rhombohedral Ge2BiSb3Te8 [R3m], (0001)-plane biaxial strain: +1% by PET-MAD-S 1.6 (machine-learned potential) → E_strain 0.868 meV/atom, ⟨σ_∥⟩ (tension positive) 0.465 GPa
W4Se7Te [P3m1] by PBE+D3(BJ) → lattice parameter a 3.307 Å, lattice parameter c 25.82 Å, volumetric mass density 9.614 g/cc, average nearest-neighbor distance 2.553 Å, shortest W–neighbor distance in the first coordination shell 2.533 Å, longest W–neighbour distance in the first coordination sphere 2.707 Å
orthorhombic Li7Pb2 [Cmmm] by PET-OMAD-S (machine-learned potential) → volume per atom 18.1 Å3/atom [experimental value: Li7Pb2 (P-3m1): volume = 18.66 Å³/atom (diffraction)]
SmLa [R-3m] by SevenNet-0 (machine-learned potential) → frequency of the lowest Γ-point optical mode (negative values denote imaginary frequencies) 36.28 cm⁻¹
trigonal TiSnS4 [P-3m1], +2.4% equibiaxial strain in (0001), other strain components zero by PBE+D3(BJ) (remark: without LO-TO splitting) → top zone-centre optical mode 355 cm⁻¹
tetragonal ordered Sn0.25Si0.25Ge0.5 [P-4m2], [100] axis strained uniaxially by -3% by GFN1-xTB (tight binding) → volume per atom 25.0 Å3/atom
hexagonal ordered Ba0.5Sr0.5GeS3 [P-6m2] by SevenNet-l3i5 (machine-learned potential) → frequency of the lowest Γ-point optical mode (negative values denote imaginary frequencies) -69.36 cm⁻¹
tetragonal MnCoNi6 [P4/mmm] by MACE-MPA-0 (machine-learned potential) → frequency of the lowest Γ-point optical mode (negative values denote imaginary frequencies) 143.3 cm⁻¹
rhombohedral LaLuO3 [R-3c] by LDA → formation energy -3.83 eV/atom
1T-PdTe2, (0001)-plane biaxial strain: +1.6% by MACE-MPA-0 (machine-learned potential) → volume per atom 25.8 Å3/atom [experimental value: unstrained PdTe2 (P-3m1): volume = 23.90 Å³/atom (113 K, diffraction)]
monoclinic MnCl2 [C2/m] by LDA (remark: doubtful) → average electron effective mass 1.84 m_0
hexagonal ordered Ge0.75Si0.25 [P6_3mc], (0001)-plane biaxial strain: -1.6% by GFN1-xTB (tight binding) (remark: without LO-TO splitting) → top zone-centre optical mode 342 cm⁻¹
monoclinic LiNbO3 [P2_1/c], [010] axis strained uniaxially by +2% by PBEsol → E_strain 1.578 meV/atom, σ (uniaxial, tension positive) 2.251 GPa
In3AlSb4 [R3m] by r2SCAN → calculated band-gap energy 0.21 eV
orthorhombic ordered InP0.25As0.75 [Cmm2], (100)-plane biaxial strain: +3.6% by GFN1-xTB (tight binding) → frequency of the lowest Γ-point optical mode (negative values denote imaginary frequencies) 34.31 cm⁻¹
cubic InS [Fm-3m] by PBEsol+SOC → density of electronic states g(E) within roughly 0.2 eV on either side of the Fermi level 0.485 states/eV per atom